{"formula": "K4TaSe4F", "sg": "P-43m, cubic", "xc": "r2SCAN", "calculated band-gap energy [eV]": 2.84}
{"formula": "MgHfN2", "sg": "I41/amd, tetragonal", "xc": "HSE06", "calculated band-gap energy [eV]": 1.78}
{"formula": "Bi2Sn3Se6", "sg": "C2/m, monoclinic", "xc": "HSE06", "calculated band-gap energy [eV]": 0.00}
{"formula": "ordered Ga0.5Al0.5PN2", "sg": "P1, triclinic", "xc": "HSE06", "calculated band-gap energy [eV]": 3.09}
{"formula": "LuScW2N6", "sg": "R3, rhombohedral", "xc": "HSE06", "calculated band-gap energy [eV]": 2.43}
{"formula": "CsLi2As", "sg": "Pmmn, orthorhombic", "xc": "HSE06", "calculated band-gap energy [eV]": 1.42}
{"formula": "Na4BaP2", "sg": "R-3m, rhombohedral", "xc": "HSE06", "calculated band-gap energy [eV]": 1.60}
{"formula": "potassium tetrabromopalladate(II)", "sg": "P4/mmm, tetragonal", "expt.": "optical gap = 1.82 eV (single crystal, 8 K, optical absorption)", "xc": "HSE06+D3", "calculated band-gap energy [eV]": 2.50}
{"formula": "SrZnSnSe4", "sg": "Ama2, orthorhombic", "expt.": "SrZnSnSe4 (orthorhombic): band gap = 2.14 eV", "xc": "an optimally tuned hybrid with spin-orbit coupling", "calculated band-gap energy [eV]": 3.04}
{"formula": "lithium calcium silicate", "sg": "I-42m, tetragonal", "xc": "r2SCAN", "calculated band-gap energy [eV]": 6.22}
{"formula": "Lu2BiSbO6", "sg": "R3, rhombohedral", "xc": "HSE06", "calculated band-gap energy [eV]": 4.34}
{"formula": "rhombohedral barium titanate", "sg": "R3m, rhombohedral", "expt.": "BaTiO3 (perovskite, P4mm): band gap = 3.3 eV (approximate)", "xc": "HSE06", "calculated band-gap energy [eV]": 4.11}
{"formula": "NaLiW2N2F8", "sg": "P1", "xc": "HSE06", "calculated band-gap energy [eV]": 4.13}
{"formula": "SrRhSi2", "sg": "Cmcm, orthorhombic", "xc": "r2SCAN", "calculated band-gap energy [eV]": 0.00}
{"formula": "Mg3Br5F", "sg": "P31m, trigonal", "xc": "HSE06", "calculated band-gap energy [eV]": 5.30}
{"formula": "Sc2B2O5F2", "sg": "I-42m, tetragonal", "xc": "HSE06", "calculated band-gap energy [eV]": 6.47}
{"formula": "ordered K0.5Na0.5AuH3", "sg": "Cmme, orthorhombic", "xc": "HSE06", "calculated band-gap energy [eV]": 1.74}
{"formula": "Ta9O21(PO4)", "sg": "I-4", "xc": "r2SCAN", "calculated band-gap energy [eV]": 3.30}
{"formula": "ReSbO6", "sg": "R-3, rhombohedral", "xc": "r2SCAN", "calculated band-gap energy [eV]": 2.17}
{"formula": "Y3InH4", "sg": "P4/mmm, tetragonal", "xc": "r2SCAN", "calculated band-gap energy [eV]": 0.00}
{"formula": "Ti6H", "sg": "P-31m, trigonal", "xc": "r2SCAN", "calculated band-gap energy [eV]": 0.00}
{"formula": "lutetium oxyiodide", "sg": "P4/nmm, tetragonal", "xc": "DD-RSH-CAM with spin-orbit coupling", "calculated band-gap energy [eV]": 4.75}
{"formula": "cesium hexabromopalladate(IV)", "sg": "P-3m1, trigonal", "expt.": "Cs2PdBr6 (Fm-3m): band gap = 1.6 eV", "xc": "rev-vdW-DF2", "calculated band-gap energy [eV]": 0.70}
{"formula": "NaCaIBr2", "sg": "Cmcm", "xc": "r2SCAN+rVV10", "calculated band-gap energy [eV]": 4.04}